Calculated properties

Within HSE06, the W-Ir-Co compound W2IrCo in P4/mmm, no. 123 is found to have a bulk modulus B of 341 GPa. Within TM, Hg4S2SeTe in C2/m is found to have a density of states within about 0.2 eV of the Fermi energy of 0.431 states/eV per atom. the Ti-Pt-Al compound TiPtAl5 in P4/mmm, no. 123 was studied in PBEsol, where its formation energy equals -0.54 eV per atom. the cesium potassium zinc phosphide Cs2K2ZnP2 in R-3m, no. 166 was studied in PBEsol, where its atomic volume equals 37.2 Å^3/atom. Within PET-OMAD-S+D3(BJ) (machine-learned potential), SbTeCl in P63mc, no. 186 is found to have an atomic volume of 28.7 Å^3/atom. the chromium gallium sulfide CrGa2S4 in P-3m1, no. 164 (+1.5% biaxial strain in the (0001) plane) was studied in r2SCAN+rVV10, where its net magnetic moment μ equals 0.55 μB per atom. ordered In0.25Ga0.5Al0.25Sb0.25As0.75 in Amm2, no. 38 was studied in SCAN (remark: doubtful: it includes the strain energy of another functional's geometry), where its mixing energy relative to InGa2AlSb4 and InGa2AlAs4 in the Amm2 structure equals 40.09 meV/atom. gray antimony (Sb) (+1% biaxial strain in the (11-20) plane) was studied in HSE12 (remark: without LO-TO splitting), where its ω_max(Γ) equals 174 cm⁻¹. As measured, unstrained Sb (R-3m) has a highest zone-centre phonon of 150.8 cm⁻¹ (single crystal, 290 K, femtosecond pump-probe reflectivity).